Calculated properties

bcc tungsten by DFT (PBEsol) → density of electronic states g(E) within roughly 0.2 eV on either side of the Fermi level 0.450 states/eV per atom, ⟨vF⟩ 8.221 10⁵ m/s, Hill-averaged shear modulus GH 157.3 GPa, E_Hill 406.8 GPa, elastic constant C11 547.7 GPa, elastic constant C12 216.9 GPa; vs experiment: shear modulus 161 GPa (polycrystal, 293 K), Young's modulus 411 GPa (bcc), C11 501 GPa (cubic, single crystal, 293 K), C12 204.5 GPa (single crystal, 298 K)
zinc blende boron phosphide (F4̄3m), (001)-plane biaxial strain: +1.5% by PET-OMat-S (machine-learned potential) → mean atomic volume 12.0 Å³/atom; vs experiment: unstrained BP (F-43m): volume 11.77 Å³/atom (diffraction)
Ru₂Rh (Cmcm), -0.8% axial strain in the [100] direction by r2SCAN meta-GGA → density of electronic states g(E) within roughly 0.2 eV on either side of the Fermi level 0.844 states/eV per atom, E_strain 1.382 meV atom⁻¹, σ_uniaxial (tensile > 0) -3.920 GPa
ordered Mg₀.₅Zn₀.₅Se (P3m1) by SevenNet-0 (machine-learned potential) → formation enthalpy -0.97 eV per atom
scandium aluminate (R32) by DFT (PBEsol) → calculated bandgap energy 4.41 eV
LiBaBi (P6̄m2) by rSCAN → me* 0.12 m₀
GeSi₅ (C2/m), -4.5% axial strain in the [010] direction by DFT-LDA → longest center-to-vertex distance in the Ge coordination polyhedron 2.385 Å, average Poisson strain 0.921 %
molybdenum disulfide, two-dimensional structure, with the lattice vectors of VS₂ by DFT-LDA → average distance from each atom to its closest neighbor 2.401 Å, out-of-plane distance between the outermost atoms 3.215 Å, mean distance between the molybdenum site and the 6 closest atoms 2.401 Å
Al₂Se₂Te (R3̄m) by PBE+D3(BJ) → density of electronic states g(E) within roughly 0.2 eV on either side of the Fermi level 0.176 states/eV per atom
Pb₃SSe₂ (C2/m) by r2SCAN meta-GGA → mean atomic volume 28.5 Å³/atom
TlPbBr₃ (Pm3̄m) by SevenNet-l3i5 (machine-learned potential) → formation enthalpy -0.92 eV per atom
W3MoO12 (Pmm2), +0.8% biaxial strain in the (001) plane by PET-MAD-S 1.6 (machine-learned potential) → lowest Γ-point phonon frequency excluding acoustic modes (imaginary reported as negative) -196.9 cm-1
AuBi₄ (Ccce) by PET-OMAD-S (machine-learned potential) → formation enthalpy 0.01 eV per atom
W4Mo (Fmmm), -1.5% biaxial strain in the (100) plane by DFT (PBE) → mean atomic volume 15.8 Å³/atom
AlWCo4 (F-43m) by MACE-MPA-0 (machine-learned potential) → lowest Γ-point phonon frequency excluding acoustic modes (imaginary reported as negative) -46.71 cm-1
ordered Mg₀.₇₅Zn₀.₂₅O (C2/m), (001)-plane biaxial strain: -3.6% by HSE06 hybrid DFT → calculated Eg^dir 5.838 eV
BaSrO2 (Imma), P-1 order by SevenNet-0 (machine-learned potential) → formation enthalpy -2.62 eV per atom
Pb4C3Ge (P63mc) by DFT-LDA → mean atomic volume 19.8 Å³/atom
SbSeS (C2/m) by r2SCAN meta-GGA (remark: doubtful) → orientationally averaged effective hole mass (harmonic average) 0.355 m₀
In₂CTe (R3m), +1.5% axial strain in the [0001] direction by SevenNet-l3i5 (machine-learned potential) → E_strain 1.083 meV atom⁻¹, σ_uniaxial (tensile > 0) 0.880 GPa
W₃Ta₃PtAg (Pmmm), (001)-plane biaxial strain: -0.75% by EAM (force field) (remark: doubtful: it relaxed to a cell whose proportions differ from the given one's by over 8%) → mean atomic volume 17.0 Å³/atom
MoReS₄ (P6̄m2) by DFT (PBEsol) (remark: doubtful: it includes the strain energy of another functional's geometry) → formation enthalpy -0.66 eV per atom
BaSrZr₂O₆ (Fm3̄m) by PW91 → formation enthalpy -3.52 eV per atom
MnSnSe₃ (R3) by MACE-MPA-0 (machine-learned potential) → Hill-averaged shear modulus GH 16.38 GPa, E_Hill 41.89 GPa, elastic constant C11 65.73 GPa, elastic constant C12 25.38 GPa, elastic constant C13 13.99 GPa, elastic constant C33 50.84 GPa
beta-tin-type indium antimonide, (001)-plane biaxial strain: +0.8% by DFT (PBEsol) → ε⊥ (normal to the (001) plane) -0.270 %
Ti₂AgCu (P4mm) by DFT-LDA → mean atomic volume 14.6 Å³/atom
LaYSc2O6 (P-3m1) by r2SCAN meta-GGA → orientationally averaged effective hole mass (harmonic average) 1.645 m₀
TiVO₃ (R3̄), (0001)-plane biaxial strain: -1% by DFT (PBE) (remark: not the ground state) → unit cell dimension a 4.988 Å, unit-cell edge length c 14.21 Å, mass per unit volume 4.779 g/cm3, average distance from each atom to its closest neighbor 1.982 Å, shortest bond length from Ti to its first coordination sphere 1.972 Å, longest center-to-vertex distance in the Ti coordination polyhedron 2.079 Å
tungsten diselenide (P6₃/mmc), with the lattice vectors of WS₂ by rev-vdW-DF2 → calculated bandgap energy 0.63 eV; vs experiment: WSe2 (P63/mmc): band gap 1.2 eV (n-type)
Cr₂Fe₂C (P4/mmm), -2% axial strain in the [001] direction by LAK (remark: doubtful) → calculated bandgap energy 0.00 eV
MgSnTa₂O₈ (Amm2) by DFT (PBE) → mean atomic volume 14.1 Å³/atom
Mo₆TlSe₈ (R3̄) by r2SCAN meta-GGA → mean atomic volume 22.3 Å³/atom